crystal	space group	case	lab value	theory	theoretical VBM–CBM gap [eV]
GeSn₂S₃Se₃	-	2D slab	-	DFT-PBE	0.70
WMo₃STe₇	Pm, #6	[010], [001] shear strain component = +2.25%	-	r2SCAN+D3(BJ)	0.00
GeSi₅C₆	P3m1, #156	-	-	HSE06@PBE	2.68
YGaInN₃	P3m1, #156	-	-	DFT-HSE06	2.35
cubic perovskite lead zirconium oxide	-	optimization started from an orthorhombic Pmmm cell	-	HSE06@PBE	3.48
ordered Mg₀.₅Zn₀.₅O	P4̄m2, #115	[100], [001] shear strain component = +1.8%	Mg0.5Zn0.5O (alloy): band gap = 4.5 eV (film, metastable solid solution)	DFT-PBE	2.14
BaHgPbSe₃	P6̄, #174	pressure: 8 GPa	-	PBE+rVV10L	0.00
Sb₂SSeTe	R3m, #160	(0001) plane strained biaxially by +1.5%	-	GLLB-SC	0.72
Na₂SrSnS₄	I4̄2m, #121	-	Na2SrSnS4 (R3c): band gap = 3.12 eV (powder, optical absorption edge)	DFT-r2SCAN	2.96
ScBa2TaO6	Pmm2	-	ScBa2TaO6 (Fm-3m): band gap = 4.66 eV (powder, diffuse reflectance)	DFT-PBE	1.32
strontium cerate	P3m1, #156	(0001) biaxial strain, ε∥ = -3%, ε⊥ = 0	-	PBEsol0	4.47
K2BaMgP2O8	P-3m1	-1.5% biaxial strain in the (0001) plane	-	HSE06@PBE	7.48
rock-salt CsCl	Fm-3m	+2% uniaxial strain along [110], other dimensions held	unstrained CsCl (Pm-3m): band gap = 8.3 eV	DFT-HSE06	6.20
indium monosulfide	C2/m, #12	-	InS (Pnnm): band gap = 1.9 eV (single crystal, 300 K, optical measurements)	DFT-HSE06	1.44
TiNbC2	P4/mmm	-	-	LDA+SOC	0.00
Bi4SeS5	-	sheet	-	PBEsol0	2.36